Q: What does B3LYP give for CTe2 (P42/mnm) (at 2 GPa)?
A: The calculated band gap E_g is 0.88 eV.

Task: estimate the DD-r2SCANH result for SnCdO3 (R-3c) (+2% biaxial strain in the (0001) plane).
Answer: calculated band gap E_g 2.70 eV
Experiment gives unstrained SnCdO3 (Pnma) an optical gap of 3.0 eV (at an unstated temperature).

Q: What does SCAN0 give for ZnHg2MgS4 (R3m)?
A: The calculated band gap E_g is 2.44 eV.

Task: estimate the r2SCAN+D3(BJ) result for C6H18AlCl3N2 (Pnma) (+2% uniaxial strain along [100], other dimensions held).
Answer: calculated band gap E_g 6.59 eV

Task: estimate the sX-LDA result for LuLaSe3 (Pnma).
Answer: calculated band gap E_g 2.41 eV

Task: estimate the vdW-DF-cx result for W4Al (I4/m).
Answer: calculated band gap E_g 0.00 eV

Q: What does LDA give for Au8Pd (I4/mmm)?
A: The calculated band gap E_g is 0.00 eV.

Q: What does HSE give for AlBi3Mo4N12 (C2)?
A: The calculated band gap E_g is 1.49 eV.